Calculated properties

optB88-vdW run on graphite (C) (space group P63/mmc), +0.5% biaxial strain in the (0001) plane (remark: without LO-TO splitting) finished: highest Γ-point phonon frequency = 1545 1/cm; vs expt.: unstrained C (graphite, P63/mmc): highest zone-centre phonon = 1587 cm⁻¹ (single crystal, E1u mode, infrared-active)
r²SCAN+D3(BJ)-ATM run on ordered ZnS0.75Se0.25 (space group P3m1) (remark: without LO-TO splitting) finished: highest Γ-point phonon frequency = 343 1/cm
PET-MAD-S 1.6 (machine-learned potential) run on Ca2Ge (space group P63/mmc), P = 4 GPa finished: atomic volume = 24.2 Å³/atom; vs expt.: Ca2Ge (P63mc) at ambient pressure: volume = 31.39 Å³/atom (diffraction)
LDA run on RuMnO4 (space group Cmmm) (remark: doubtful) finished: magnetic moment = 0.29 μB per atom
GGA-PBEsol run on SnHfSSe3, two-dimensional crystal (remark: without LO-TO splitting) finished: highest Γ-point phonon frequency = 302 1/cm
PET-OMat-S (machine-learned potential) run on WReO6 (space group P4/mmm) finished: modulus of rigidity (Hill average) = 134.7 GPa, E_VRH = 337.2 GPa, elastic stiffness constant C11 = 601.2 GPa, elastic stiffness constant C12 = 41.64 GPa, elastic stiffness constant C13 = 37.72 GPa, elastic stiffness constant C33 = 597.9 GPa
PET-OMat-S (machine-learned potential) run on GeWO5 (space group Pmc21) finished: modulus of rigidity (Hill average) = 85.76 GPa, E_VRH = 223.7 GPa, isotropic Poisson ratio (VRH) = 0.304, polycrystalline P-wave velocity = 6.973 km s⁻¹, shear sound speed (polycrystalline) = 3.699 km s⁻¹, θ_D from elastic constants = 527.0 K
LDA run on Zr2As3PS12 (space group Pm) finished: theoretical direct band gap = 0.978 eV
LDA run on ordered Ga0.5Al0.5P0.5Sb0.5 (space group Pmm2), shear strain of +6.75% between the [010] and [001] directions (remark: doubtful: the gap is so narrow that the bands may be crossed or inverted) finished: theoretical bandgap energy = 0.03 eV
r²SCAN run on PbCdSeTe (space group R3m), +1.6% [0001] uniaxial strain finished: theoretical direct band gap = 1.194 eV
GGA-PBE run on In2GaP3 (space group Cc) finished: average distance from the P site to its 4 nearest neighbors = 2.516 Å
PET-MAD-S 1.6 (machine-learned potential) run on NiZr (space group Pm-3m) finished: modulus of rigidity (Hill average) = 17.97 GPa, E_VRH = 51.37 GPa, elastic stiffness constant C11 = 156.5 GPa, elastic stiffness constant C12 = 103.6 GPa, elastic stiffness constant C44 = 13.81 GPa, isotropic Poisson ratio (VRH) = 0.429
PET-OMat-S (machine-learned potential) run on RePt9 (space group P-6m2) finished: modulus of rigidity (Hill average) = 47.40 GPa, E_VRH = 133.9 GPa, elastic stiffness constant C11 = 326.8 GPa, elastic stiffness constant C12 = 226.8 GPa, elastic stiffness constant C13 = 203.0 GPa, elastic stiffness constant C33 = 371.3 GPa
GGA-PBE run on Na2SO (space group P31m), -1% biaxial strain in the (0001) plane finished: unit cell dimension a = 7.104 Å, c-axis length = 4.865 Å, density ρ = 2.203 g/cm^3, mean nearest-neighbour distance = 2.054 Å, shortest Na nearest-neighbour distance = 2.282 Å, distance from Na to its farthest first-shell neighbor = 2.499 Å
GGA-PBEsol run on YNbO4 (space group I-4m2), +1% uniaxial strain along [110] finished: theoretical bandgap energy = 1.88 eV; vs expt.: YNbO4 (C2/c): optical gap = 4.4 eV (at an unstated temperature, from Tauc plots of transmittance, on a single crystal)
GGA-PBEsol run on BaCaW2O8 (space group I-4), at 15 GPa finished: electron band mass = 2.10 m₀
PBE+D3(BJ) run on ZrSn4S10 (space group P-3m1), biaxially strained by -1.6% in the (0001) plane finished: lattice strain perpendicular to the (0001) planes = 1.180 %
MACE-MPA-0 (machine-learned potential) run on Mn2HgS3 (space group P3m1) finished: atomic volume = 24.0 Å³/atom
PET-OMAD-S (machine-learned potential) run on AgAuHgSiS4 (space group I-4) finished: formation energy = -0.28 eV per atom
GLLB-SC run on CdTe (space group P6422) finished: theoretical bandgap energy = 0.59 eV; vs expt.: CdTe (cubic, F-43m): band gap = 1.45 eV
GGA-PBEsol run on LiSr2Ge3 (space group Pnnm), -2% [010] uniaxial strain finished: unit cell dimension a = 11.06 Å, b-axis length = 11.50 Å, c-axis length = 4.576 Å, density ρ = 4.567 g/cm^3, mean nearest-neighbour distance = 2.763 Å, shortest Li nearest-neighbour distance = 2.771 Å
PET-MAD-S 1.6 (machine-learned potential) run on GeCuPF (space group P4/mmm) finished: modulus of rigidity (Hill average) = 43.75 GPa, E_VRH = 112.8 GPa, elastic stiffness constant C11 = 126.4 GPa, elastic stiffness constant C12 = 40.19 GPa, elastic stiffness constant C13 = 58.55 GPa, elastic stiffness constant C33 = 310.1 GPa
r²SCAN run on AlB2-type TiB2 (remark: without LO-TO splitting) finished: highest Γ-point phonon frequency = 895 1/cm
vdW-DF-C09 run on ordered Sn0.5Ge0.25Si0.25O2 (space group Pmmm), +0.8% [100] uniaxial strain finished: m_h* (harmonic average over directions) = 1.625 m₀